Calculated properties

DFT (LDA) predicts that intermetallic Co<sub>4</sub>PtNi (space group P-6m2) has a DOS near E<sub>F</sub> (about ±0.2 eV) of 0.817 states/eV per atom, a spin polarization P close to the Fermi level of -58.51 %, a largest atomic spin magnetic moment of 1.709 μB, a MAE (positive for easy axis) of 0.065 meV per atom, a magnetocrystalline anisotropy energy per unit volume (positive values favor an easy axis) of 0.942 MJ/m³ and an orbital magnetic moment of the most magnetic element of 0.071 μB.
DFT-HSE06 gives intermetallic Sc<sub>5</sub>Ag<sub>4</sub>Al (space group P4/mmm) a cell volume per atom of 20 Å^3/atom.
DFT-HSE06 gives V4WCr3N4 (space group Amm2) a DOS near E<sub>F</sub> (about ±0.4 eV) of 0.340 states/eV per atom.
r2SCAN+D3(BJ) predicts that C26H12Br4FeO2S12 (space group C2/c) (+2% biaxial strain in the (001) plane) has a DOS near E<sub>F</sub> (about ±0.4 eV) of 0.076 states/eV per atom, a spin polarization P close to the Fermi level of -24.04 % and a largest atomic spin magnetic moment of 3.847 μB.
BEEF-vdW gives Heusler GaCo<sub>2</sub>V a DOS near E<sub>F</sub> (about ±0.4 eV) of 0.618 states/eV per atom, a spin polarization P close to the Fermi level of 57.26 % and a largest atomic spin magnetic moment of 0.919 μB.
rev-vdW-DF2 gives ReSTe (space group P6<sub>3</sub>mc) a bulk modulus of 50 GPa.
DFT-r2SCAN gives Sb<sub>4</sub>S<sub>2</sub>SeTe<sub>3</sub> (space group Imm2) an E<sub>form</sub> of 0.1 eV atom⁻¹.
MACE-MPA-0 (machine-learned potential) gives MgCdSe<sub>2</sub> (magnesium cadmium selenide) (space group P-4m2) a C<sub>44</sub> of 22.30 GPa, a Voigt-Reuss-Hill Poisson ratio ν<sub>VRH</sub> of 0.339, a longitudinal sound velocity v<sub>l</sub> (polycrystalline) of 3.839 km/s, a transverse acoustic velocity v<sub>T</sub> in polycrystalline form of 1.893 km/s and a θ<sub>D</sub> from the mean sound velocity of 206.8 K.
SCAN gives intermetallic Pd<sub>2</sub>Cu<sub>3</sub>In<sub>3</sub> (space group P-62m) (remark: doubtful: it includes the strain energy of another functional's geometry) an E<sub>form</sub> of -0.2 eV atom⁻¹.
PET-OMAD-S (machine-learned potential) gives Al<sub>4</sub>GaBSb<sub>6</sub> (space group P3m1) an arithmetic mean of the Voigt and Reuss shear moduli of 28.79 GPa, a polycrystalline Young's modulus (Hill) of 73.41 GPa, a C<sub>11</sub> of 93.96 GPa, a C<sub>12</sub> of 33.45 GPa, a C<sub>13</sub> of 31.15 GPa and a C<sub>33</sub> of 111.1 GPa.
DFT-r2SCAN gives VMnFeMg (space group P42/mmc) (remark: doubtful) a net spin moment of 0.9 μ_B/atom.
GW (G0W0 from HSE06) predicts that Föppl-structure lithium peroxide (biaxially strained by -4.5% in the (10-10) plane, cell otherwise fixed) has a theoretical smallest direct gap of 7.051 eV. As measured, unstrained LiO (P63/mmc) has an optical gap of 3.0 eV (powder, 295 K, UV/Vis diffuse reflectance).
DFT-HSE06 predicts that PbCs<sub>2</sub>F<sub>2</sub>Br<sub>4</sub> (space group C2/m) has a cell volume per atom of 36 Å^3/atom.
DFT-r2SCAN predicts that Fe<sub>3</sub>Pt<sub>4</sub>Si (iron platinum silicide) (space group I4/mmm) has a C<sub>13</sub> of 159.2 GPa, a C<sub>33</sub> of 321.4 GPa, a C<sub>44</sub> of 65.28 GPa, a largest atomic spin magnetic moment of 3.281 μB, a Voigt-Reuss-Hill Poisson ratio ν<sub>VRH</sub> of 0.357 and a longitudinal sound velocity v<sub>l</sub> (polycrystalline) of 4.600 km/s.
DFT-PBEsol predicts that Ni<sub>2</sub>Li<sub>2</sub>TeO<sub>6</sub> (space group C2/m) (remark: not the ground state) has a cell volume per atom of 10 Å^3/atom.
DFT-PBEsol gives BaCu2SiTe4 (space group I222) a reflectance at 589 nm of 38.61 %, a n at 589 nm of 3.994, an imaginary refractive index (589 nm) of 1.041, a n at 193 nm of 1.304 and an imaginary refractive index (193 nm) of 2.133.
vdW-DF-cx predicts that intermetallic La<sub>2</sub>Y<sub>3</sub>PdPt (space group P-1) has a DOS near E<sub>F</sub> (about ±0.4 eV) of 1.192 states/eV per atom.
MS0 gives krypton (space group Fm-3m) an effective mass of electrons of 0.54 m_e. Experiment gives Kr (solid, Fm-3m) an electron mass of 0.5 m_e (from Wannier series of methyl iodide impurity, impurity absorption spectra).
DFT-PBEsol gives Hg2CuTi-type CoMn<sub>2</sub>Ge ((001) biaxial strain, ε = -1.5%) a mass density of 8.978 g/cm^3, a mean nearest-neighbour (NN) spacing of 2.439 Å, a shortest bond length from Co to its first coordination sphere of 2.439 Å, a longest Co–neighbour distance in the first coordination sphere of 2.439 Å and an out-of-plane strain normal to (001) of 2.170 %.
DFT-HSE06 gives CaCu<sub>2</sub>O<sub>3</sub> (calcium copper oxide) (space group Cmmm) a theoretical band-gap energy of 0.0 eV.
DFT-PBEsol gives intermetallic MnCoNi<sub>2</sub> (space group Pmmm) ((001) biaxial strain, ε = +1.5%) a longest Ni–neighbour distance in the first coordination sphere of 2.507 Å and an out-of-plane strain normal to (001) of -0.832 %.
PET-OMat-S (machine-learned potential) predicts that Mn4CoAl5 (space group P4/mmm) (-0.5% biaxial strain in the (001) plane) has an E<sub>strained</sub> − E<sub>unstrained</sub> of 0.546 meV per atom and an average in-plane stress (tensile positive) of -1.381 GPa.
DFT-PBEsol predicts that Ta3HfO8 (space group Pmmm) (remark: doubtful: the cell isn't fully relaxed) has a cell volume per atom of 10 Å^3/atom.
optB86b-vdW gives NaSnTe<sub>2</sub> (sodium tin telluride) (space group I4/mcm) (remark: doubtful: it includes the strain energy of another functional's geometry) an E<sub>form</sub> of -0.5 eV atom⁻¹.